Calculated properties

[hybrid DFT (HSE06)] Al2As4BGa (P3m1), in the unit cell of GaAl2BP4: lowest optical phonon at the zone centre (negative if imaginary) = 37.05 cm⁻¹
[DFT-PBEsol] Cu2Ir2Ni (R-3m), in the unit cell of Ir2Cu2Pd (remark: without LO-TO splitting): top optical phonon = 236 cm-1
[CHGNet 0.3.0 (machine-learned potential)] CdNb2O6 (C2/m): lowest optical phonon at the zone centre (negative if imaginary) = 71.75 cm⁻¹
[vdW-DF2] Mg2Sb2Sr (P-3m1): computed band gap = 1.14 eV
[optPBE-vdW] Al2MoRu3 (P4/mmm): density of states within about 0.4 eV of the Fermi level = 0.684 states/eV per atom
[r2SCANh] ordered Mg0.5Zn0.5O (P-4m2): computed band gap = 3.39 eV; vs measured: Mg0.5Zn0.5O (alloy, P63mc): band gap = 4.5 eV (film)
[r2SCAN+D3(BJ)-ATM] CaTe4Zn3 (Pm) (remark: doubtful): hole mass (harmonic mean over directions) = 0.408 m_e
[LDA (VWN)] CuGaPd2 (P4/mmm): computed band gap = 0.00 eV
[r2SCAN+D3(BJ)-ATM] Cd2SiO4 (Fddd): volume = 12.4 Å³/atom
[DFT (LDA)] F (R-3m), under 4 GPa pressure: lowest optical phonon at the zone centre (negative if imaginary) = 23.23 cm⁻¹
[WC] TaPt2 (Immm): density of states within about 0.2 eV of the Fermi level = 0.522 states/eV per atom, mean Fermi velocity = 6.058 10⁵ m/s
[MACE-MPA-0 (machine-learned potential)] Ca2MgN2 (C2/m), in the unit cell of Ca2MnN2 (remark: without LO-TO splitting): top optical phonon = 700 cm-1
[HSE06+D3(BJ)] Cl3Cu (C2/m), uniaxially strained by -3.6% along [001]: computed band gap = 1.63 eV
[DFT (r2SCAN)] ferroelectric NNaO2: density = 2.238 g/cm³, mean distance to the nearest neighbour = 1.556 Å, lattice constant a = 3.464 Å, lattice constant b = 5.381 Å, lattice constant c = 5.493 Å, mean distance from the Na site to its 7 nearest neighbours = 2.463 Å; vs measured: density = 2.17 g/cm³ (293 K, from specific gravity), a = 3.642, b = 5.375, c = 5.653 Å (diffraction, on the paper's own axes)
[CHGNet 0.3.0 (machine-learned potential)] ordered In0.75Al0.25P0.75As0.25 (Amm2), -2.4% (010) biaxial strain: volume = 25.1 Å³/atom
[DFT (r2SCAN)] Al2GaP2Sb (I-4m2): lattice constant a = 4.027 Å, lattice constant c = 17.14 Å, density = 3.674 g/cm³, mean distance to the nearest neighbour = 2.436 Å, shortest distance from Sb to its first shell of neighbours = 2.605 Å, longest distance from Sb to its first shell of neighbours = 2.605 Å